DFT results

| Crystal | Symmetry | System | measured | Functional | Remark | Result |
|---|---|---|---|---|---|---|
| CuSbTe2 | R-3m | - | - | r2SCAN+rVV10 | - | formation energy 0.0 eV per atom |
| orthorhombic SrSc2SiO6 | Pnma | - | - | DFT-r2SCAN | - | density 3.73 g/cm³; cohesive energy 6.64 eV/atom |
| orthorhombic Mg2PdO4 | Imma | - | - | DFT-HSE06 | - | theoretical band gap 2.5 eV |
| monoclinic Lu4O5 | C2/m | - | - | DFT-r2SCAN | - | net magnetic moment 0.0 μB per atom |
| triclinic Mn2Au2O5 | P-1 | - | - | r2SCAN+U | the magnetic order is undecided | net magnetic moment 0.7 μB per atom |
| monoclinic ordered Ta0.5Nb1.5VSe8S | Pm | - | - | r2SCAN+rVV10 | - | lead of parallel spins over the best other order -15 meV per magnetic atom |
| monoclinic Ba2RuO6 | Cm | - | - | DFT-r2SCAN | - | volume 15 Å³ per atom |
| hexagonal Co2Ge | P63/mmc | - | density 8.91 g/cm³ (hexagonal) | DFT-r2SCAN | - | density 9.17 g/cm³; cohesive energy 4.35 eV/atom; states at Fermi level 0.609 per eV per atom |
| tetragonal barium cuprate (BaCuO2) | P42/mmc | - | - | r2SCAN+U | - | theoretical band gap 0.7 eV |
| trigonal ZnInSbTe | P3m1 | - | - | DFT-r2SCAN | - | volume 32 Å³ per atom |
| orthorhombic yttrium oxide carbodiimide (Y2O2(CN2)) | Immm | - | - | DFT-HSE06 | - | theoretical band gap 5.0 eV |
| tetragonal Ir2PdGe | P4/mmm | - | - | DFT-r2SCAN | - | net magnetic moment 0.0 μB per atom |
| cubic ordered Cs0.75Na0.25Fe3O5 | Fm-3 | - | - | r2SCAN+U | - | shear modulus 30 GPa; Young's modulus 78 GPa |
| orthorhombic La5RuTl2 | Pbam | - | - | DFT-r2SCAN | - | bulk modulus 46 GPa |
| monoclinic Cu3Ti2TaO8 | C2 | - | - | DFT-r2SCAN | - | net magnetic moment 0.0 μB per atom |
| YScV2Ge2 | I4mm | - | - | DFT-r2SCAN | - | largest atomic moment 1.95 μB; magnetisation 0.00 T; size of the spin polarisation at Fermi level 0.00 %; lead of parallel spins over the best other order -206 meV per magnetic atom |
| triclinic ZrRuO4 | P-1 | - | - | DFT-r2SCAN | - | volume 11 Å³ per atom |
| K2Ba6Cr2ZrTiRu4O24 | C2/m | - | - | DFT-r2SCAN | the magnetic order is undecided | largest atomic moment 2.19 μB; magnetisation 0.00 T; lead of parallel spins over the best other order -217 meV per magnetic atom |
| triclinic Cu2TiO3(SeO3) | P-1 | - | - | r2SCAN+rVV10 | - | formation energy -1.5 eV per atom |
| V2Pd2Pt | Immm | - | - | DFT-r2SCAN | - | volume 14 Å³ per atom |
| orthorhombic bismuth orthovanadate | - | - | volume 13.51 Å³/atom (diffraction) | the RPA on the volume (on r2SCAN's orbitals) | - | volume by the RPA 13.42 Å³ per atom |
| RhPdCu2 | Fm-3m | - | - | DFT-r2SCAN | - | bulk modulus 191 GPa |
| tetragonal Zr4MnBi2 | I4/mcm | u: 5.3, double counting: fixed, bands: pbesol, kelvin: 600 | - | PBEsol+DMFT at 600 K with U = 5.3 eV and a fixed double counting, paramagnetic | - | paramagnet's gap by DMFT 0.0 eV; mass enhancement by DMFT 1.27; electronic heat capacity coefficient γ by DMFT, per formula unit 26.5 mJ/(mol K²); paramagnet's largest lasting local moment along one axis by DMFT 0.73 μB; largest instantaneous local moment along one axis by DMFT 2.20 μB |
| rhombohedral GaTiN2 | R-3m | - | - | DFT-r2SCAN | - | formation energy -0.9 eV per atom |
| cubic Co2NiGe | F-43m | - | - | DFT-r2SCAN | - | volume 12 Å³ per atom |
| tetragonal Zn11Cr4TiN16 | P-4 | - | - | DFT-PBEsol | - | net magnetic moment 0.1 μB per atom |
| Zn2In2Se5 | P63/mmc | - | - | r2SCAN+rVV10 | - | net magnetic moment 0.0 μB per atom |
| orthorhombic Y3BiO6 | Pca21 | - | - | r2SCAN+rVV10 | - | net magnetic moment 0.0 μB per atom |
| tetragonal MgNb2N4 | P4122 | - | - | DFT-r2SCAN | - | formation energy -1.0 eV per atom |
| tetragonal NiSi2O6 | P42/mnm | - | - | DFT-r2SCAN | - | bulk modulus 289 GPa |
| monoclinic Te2S | Pm | - | - | r2SCAN+rVV10 | - | density 5.12 g/cm³; cohesive energy 2.64 eV/atom |
| trigonal ScSn2Bi3 | P3m1 | - | - | r2SCAN+rVV10 | - | density 7.74 g/cm³; energy above competing phases 39 meV/atom; cohesive energy 3.38 eV/atom; states at Fermi level 0.13 per eV per atom |